Simulation summary

[r2SCAN+U, at 300 K with vibrations] orthorhombic CrVO4 in Cmcm: atomic volume at room temperature with phonon contributions (r2SCAN+U) = 11.61 Å3/atom; vs expt.: volume 11.38 Å³/atom (diffraction)